DFT results

- KI (space group Fm-3m): HSE (remark: of the electrons alone, at long wavelengths) refractive index 1.63, birefringence 0.000 [observed: refractive index = 1.6313 (cubic, at 1770 nm)]
- Ag₆Mo₁₀O₃₃ (space group P1̄, no. 2): r²SCAN+D4 volume 13 Å³ per atom [observed: volume = 13.71 Å³/atom (diffraction)]
- Li₂B₄O₇ (space group I4₁cd, no. 110): r²SCAN+D4 isotropic shear modulus 46.9 GPa, isotropic Young's modulus 103 GPa, isotropic Poisson's ratio 0.102, elastic constant C11 136 GPa, elastic constant C12 -5.2 GPa, elastic constant C13 26.4 GPa [observed: C11 = 135 GPa (single crystal, constant electric field), C12 = 1.5 GPa (tetragonal), C13 = 32 GPa (single crystal, 298 K, plate resonance)]
- alpha-Li₃N: vdW-DF2 calculated least direct gap 1.56 eV
- scheelite-type HfGeO₄: r²SCAN+D3 bulk modulus 242 GPa [observed: bulk modulus = 242 GPa]
- KCu₃S₂ (space group C2/m, no. 12): vdW-DF2 (remark: it relaxed far from the starting structure) energy of formation -0.6 eV per atom
- SrGe2 (space group P-3m1): r²SCAN+rVV10 cohesive energy 3.95 eV per atom
- skutterudite LaOs₄Sb₁₂: PBE+D3 volume 24 Å³ per atom